compound & symmetry & system & theory & result & lab value \\
\hline
tetragonal rutile vanadium(IV) oxide & - & - & PBE & cell parameter a 4.584 Å; length of lattice vector c 2.838 Å; theoretical density 4.619 g/cm^3; mean nearest-neighbour distance 1.922 Å; smallest interatomic separation 1.922 Å & a = 4.549 Å (tetragonal), density = 4.65 g/cm³ (tetragonal, theoretical density) \\
In$_{2}$GaSb$_{3}$ & Pm, monoclinic & lead incorporated on the indium sublattice (Pb$_\text{In}$) (site 2 of 4), dopant: Pb, 25% & PBE & cell parameter a 8.105 Å; b lattice parameter 4.613 Å; length of lattice vector c 11.35 Å; ⟨d$_{NN}$⟩ (dopant site, 4-fold coordination) 3.014 Å; ΔV/V (per-atom volumes) 3.103 % & - \\
Li3Au & Fm-3m & - & PBEsol & cell parameter a 6.217 Å & a = 6.302 Å (diffraction) \\
GaSc$_{2}$Al$_{3}$N$_{6}$ & Amm2, orthorhombic & oxygen incorporated on the nitrogen sublattice (O$_\text{N}$) (site 1 of 6), 1 of 12 replaced & PBEsol & cell parameter a 4.266 Å; b lattice parameter 4.319 Å; length of lattice vector c 12.54 Å; ⟨d$_{NN}$⟩ (dopant site, 6-fold coordination) 2.196 Å; ΔV/V (per-atom volumes) 0.475 % & - \\
Pb5Se2Te3 & C2/m & - & PBEsol & cell parameter a 14.09 Å; b lattice parameter 6.327 Å; length of lattice vector c 9.965 Å; theoretical density 8.329 g/cm^3; mean nearest-neighbour distance 3.086 Å; β angle of the conventional unit cell 134.9 ° & - \\
Nb$_{2}$MoN$_{3}$ & P-6m2, hexagonal & boron incorporated on the nitrogen sublattice (B$_\text{N}$) (next to 3 Mo and 3 Nb), 1 of 12 replaced & PBEsol & cell parameter a 2.921 Å; length of lattice vector c 8.519 Å; ⟨d$_{NN}$⟩ (dopant site, 6-fold coordination) 2.218 Å; ΔV/V (per-atom volumes) 0.863 % & - \\
HfTiZr2O8 & I-42m & V substituting for Hf, 1 in 5 & r2SCAN & cell parameter a 5.023 Å; length of lattice vector c 10.35 Å; ⟨d$_{NN}$⟩ (dopant site, 8-fold coordination) 2.106 Å; ΔV/V (per-atom volumes) -1.242 % & - \\
Mg$_{6}$CdZnSe$_{8}$ & Cmmm, orthorhombic & sodium incorporated on the magnesium sublattice (Na$_\text{Mg}$) (site 2 of 2), 1 of 12 replaced & LDA & cell parameter a 7.634 Å; b lattice parameter 21.75 Å; length of lattice vector c 3.830 Å; ⟨d$_{NN}$⟩ (dopant site, 6-fold coordination) 2.811 Å; ΔV/V (per-atom volumes) 0.726 % & - \\
GeSi8C3 & P3m1 & S substituting for C (site 3 of 3), 1 in 9 & PBEsol & cell parameter a 3.479 Å; length of lattice vector c 17.72 Å; ⟨d$_{NN}$⟩ (dopant site, 4-fold coordination) 2.462 Å; ΔV/V (per-atom volumes) 4.230 % & - \\
NbWO$_{4}$ & I-4m2, tetragonal & - & PBE & cell parameter a 4.002 Å; length of lattice vector c 8.562 Å; theoretical density 8.252 g/cm^3; mean nearest-neighbour distance 2.001 Å; smallest interatomic separation 2.001 Å & - \\
FeCo$_{7}$ & P4/mmm, tetragonal & gold incorporated on the cobalt sublattice (Au$_\text{Co}$) (site 2 of 4), dopant: Au, 3.57% & PBEsol & cell parameter a 3.494 Å; length of lattice vector c 7.013 Å; ⟨d$_{NN}$⟩ (dopant site, 12-fold coordination) 2.538 Å; ΔV/V (per-atom volumes) 1.881 % & - \\
NaLiPd$_{6}$ & C2/m, monoclinic & +2% biaxial strain in the (001) plane, {101} in the parent tetragonal cell & PBEsol & cell parameter a 8.941 Å; b lattice parameter 3.932 Å; length of lattice vector c 7.521 Å & - \\
Cd$_{2}$TeS & P-4m2, tetragonal & - & PBE & cell parameter a 4.446 Å; length of lattice vector c 6.253 Å & - \\
SbAsP$_{2}$ & P1, triclinic & - & PBE+D3(BJ) & cell parameter a 3.732 Å; b lattice parameter 4.186 Å; length of lattice vector c 5.766 Å; theoretical density 5.034 g/cm^3; mean nearest-neighbour distance 2.425 Å; mean interlayer spacing ⟨d⟩ 5.460 Å & - \\
PbSiGe2 & R3m & - & PBEsol & cell parameter a 4.167 Å; length of lattice vector c 20.78 Å; theoretical density 6.065 g/cm^3; mean nearest-neighbour distance 2.485 Å; smallest interatomic separation 2.392 Å & - \\
CuPt-ordered InAlP2 & R3m & - & PBE & cell parameter a 4.047 Å; length of lattice vector c 19.87 Å; theoretical density 3.603 g/cm^3; mean nearest-neighbour distance 2.427 Å; smallest interatomic separation 2.369 Å & - \\
Sn2S3Se & Cm & Cl substituting for S (site 5 of 6), 16.7% Cl & r2SCAN+D3(BJ) & cell parameter a 25.09 Å; b lattice parameter 3.732 Å; length of lattice vector c 6.484 Å; ⟨d$_{NN}$⟩ (dopant site, 3-fold coordination) 2.776 Å; ΔV/V (per-atom volumes) 2.704 % & - \\
TiSnS$_{4}$ & P2/m, monoclinic & - & PBE+D3(BJ) & cell parameter a 5.569 Å; b lattice parameter 3.521 Å; length of lattice vector c 6.240 Å; theoretical density 4.002 g/cm^3; mean nearest-neighbour distance 2.467 Å; β angle of the conventional unit cell 91.22 ° & - \\
ZnO & P42/mnm & Cu substituting for Zn, 6.25% Cu & PBEsol & cell parameter a 5.537 Å; length of lattice vector c 3.221 Å; ⟨d$_{NN}$⟩ (dopant site, 4-fold coordination) 1.989 Å; ΔV/V (per-atom volumes) 0.001 % & - \\
BaSrHfTiO$_{6}$ & F-43m, cubic & fluorine incorporated on the oxygen sublattice (F$_\text{O}$), 1 of 24 replaced & PBE & cell parameter a 8.178 Å; ⟨d$_{NN}$⟩ (dopant site, 2-fold coordination) 2.161 Å; ΔV/V (per-atom volumes) 0.699 % & - \\
In$_4$S$_2$SeTe & P3m1, trigonal & substitutional bismuth on the tellurium site, at a (0001) biaxial strain of -1.5% (ordered structure's axes), site fraction 1/4 & PBE+D3(BJ) & cell parameter a 3.976 Å; length of lattice vector c 16.86 Å; ⟨d$_{NN}$⟩ (dopant site, 3-fold coordination) 2.922 Å; ΔV/V (per-atom volumes) 0.761 % & - \\
Al2B3N5 & Cm & - & PBEsol & cell parameter a 9.085 Å; b lattice parameter 2.751 Å; length of lattice vector c 6.859 Å; β angle of the conventional unit cell 118.1 ° & - \\
SnPtS4 & P2/m & As substituting for S (next to 1 Pt and 2 Sn), under -2.25% of biaxial strain in the (001) plane ({10-10} on the underlying hexagonal axes), 6.25% As & PBE+D3(BJ) & cell parameter a 5.182 Å; b lattice parameter 3.547 Å; length of lattice vector c 6.365 Å; ⟨d$_{NN}$⟩ (dopant site, 3-fold coordination) 2.642 Å; ΔV/V (per-atom volumes) 0.700 % & - \\
HfVO$_{4}$ & Cmmm, orthorhombic & - & PBEsol & cell parameter a 6.527 Å; b lattice parameter 6.589 Å; length of lattice vector c 3.081 Å; theoretical density 7.356 g/cm^3; mean nearest-neighbour distance 1.951 Å; smallest interatomic separation 1.911 Å & - \\